Co7Pd3 in P3m1, uniaxially strained by +0.5% along [1-100] / MEAM (force field) / V/N: 12.4 Å3/atom
scandium diboride in P6/mmm, keeping the YB2 lattice / CHGNet 0.3.0 (machine-learned potential) (remark: without LO-TO splitting) / highest-frequency Γ mode without LO–TO splitting: 368 cm⁻¹
Ag2CoInF7 in Imma / PBE+U / cell length a: 7.619 Å / unit cell dimension b: 10.85 Å / c: 8.033 Å; vs expt.: a = 7.544, b = 10.72, c = 7.851 Å (powder, on the paper's own axes)
CdHgSeTe in R3m, +3% biaxial strain in the (0001) plane / PBE+D3(BJ) / lowest zone-center optical phonon frequency (negative if imaginary): 22.06 cm⁻¹
Ge2SnN4 in P21/m / DFT-r2SCAN (remark: doubtful: it includes the strain energy of another functional's geometry) / formation energy: -0.03 eV per atom
LaBiTi2O6 in P4/mmm, pressurized to 8 GPa / DFT-PBEsol / V/N: 11.6 Å3/atom
Zr3O in R-3c / DFT-PBE / V/N: 18.1 Å3/atom; vs expt.: volume = 17.83 Å³/atom (diffraction)
ordered GaP0.25As0.75 in Cm / DFT-PBEsol / harmonic mean of the directional hole effective masses: 0.127 m_0